First-principles data

Ga6S3Se2Te (Cm) | PBE+D3(BJ) | atomic volume: 24.0 Å3/atom
antifluorite Rb2S, -1% biaxial strain in the (001) plane | MACE-MPA-0 (machine-learned potential) | atomic volume: 39.3 Å3/atom; vs measured: unstrained Rb2S (Fm-3m): volume = 37.31 Å³/atom (diffraction)
Mg7O8Zn (P2/m), -3% biaxial strain in the (010) plane | GGA-PBE | atomic volume: 9.2 Å3/atom
BiNi2Sb (P-6m2) | GGA-PBEsol | atomic volume: 17.9 Å3/atom